Calculated properties

r2SCAN gives the sodium zirconium fluoride Na₅Zr₂F₁₃ (space group C2/m, no. 12) a ΔEf of -3.59 eV atom⁻¹.
HSE06 gives CaSn(BO₃)₂ (space group R3̄, no. 148) a V/N of 11.0 Å³/atom. Measurements on CaSn(BO3)2 (R-3) find a volume of 10.96 Å³/atom (diffraction).
Boltzmann equation in r2SCAN+rVV10, with Zn's mass set to 40 gives the zinc indium tin phosphide ZnIn₂SnP₄ (space group I4̄2m, no. 121) (temperature: 300, mass of: Zn, mass: 40.0) an off-diagonal share of the phonon thermal conductivity at 300 K from r2SCAN Boltzmann transport with one atomic species assigned a different mass of 0.14 %, a Γ_4ph/Γ_total of heat-carrying phonons at 300 K (r2SCAN, BTE, mass of one element changed) of 26.3 %, a phonon mean free path at 50% cumulative lattice thermal conductivity at 300 K (BTE, r2SCAN, one element's mass changed) of 488.4 nm, a κph,a (300 K, r2SCAN BTE, modified mass for one atomic species) of 38.38 W/m·K, a κL along b at 300 K (r2SCAN, phonon BTE, modified mass for one element) of 38.38 W/m·K and a c-axis lattice thermal conductivity at 300 K from the Boltzmann transport equation in r2SCAN with the atomic mass of one element altered of 38.49 W/m·K.
r2SCAN+rVV10 gives the (102) chalcopyrite BeSnP₂ surface a surface energy σ of 1.18 J/m2.